DFT results

According to LDA+U, rhombohedral MgLa2GeO6 (R-3, #148) has a calculated band gap of 4.37 eV.
At the PBEsol level, orthorhombic MgSiPSb (I2_12_12_1, #24) shows a calculated band gap of 0.59 eV.
At the HSE06 level, hexagonal RuAl5 (P-62m, #189) shows a calculated band gap of 0.00 eV.
At the r2SCAN+SOC level, hexagonal AuMg5 (P-62m, #189) shows a calculated band gap of 0.00 eV.
At the B1WC level, YAuO2 (R-3m) shows a calculated band gap of 3.72 eV.
According to PBEsol+D3, CO2 (Pna21) has a calculated band gap of 7.29 eV.
At the HSE06 level, Heusler MnCo2Ge (ε_[111] = +0.8%, uniaxial) shows a calculated band gap of 0.00 eV. In experiments on unstrained MnCo2Ge (L21 Heusler, Fm-3m), the band gap is 0 eV (metallic, no gap).
According to MS2, orthorhombic Rb2AuCl (Cmcm, #63) (ε_[010] = -1.2%, uniaxial) has a calculated band gap of 0.59 eV.
At the PBEsol+DMFT level, tetragonal NbW5Ta2 (I4/mmm, #139) shows a calculated band gap of 0.00 eV.
At the LDA level, orthorhombic MoP (Pnma, #62) shows a calculated band gap of 0.00 eV. In the lab, MoP (P-6m2) shows a band gap of 0 eV (a metal, no gap).
According to HSE06@PBE, tetragonal ordered Na0.5Li0.5Br (P4/mmm, #123) has a calculated band gap of 5.62 eV.
At the HSE06 level, tetragonal Hf2CrIn (P4/mmm, #123) (ε_[100] = +2.4%, uniaxial) shows a calculated band gap of 0.00 eV.
At the HSE06 level, AgHg2GaSe3S (Cm) shows a calculated band gap of 0.71 eV.
According to HSE06, trigonal MgYCu2Si2 (P-3m1, #164) has a calculated band gap of 0.00 eV.
At the HSE06 level, stannite Cu2HgGeS4 (I-42m, #121) (-1% equibiaxial strain in (110)) shows a calculated band gap of 1.18 eV. When unstrained Cu2HgGeS4 (high-temperature orthorhombic, Pmn21) is measured, the band gap is 1.6 eV.
According to r2SCAN+SOC, orthorhombic W3Zn2CdIn6 (Fmmm, #69) (with the lattice vectors of W3Zn2CdAl6) has a calculated band gap of 0.00 eV.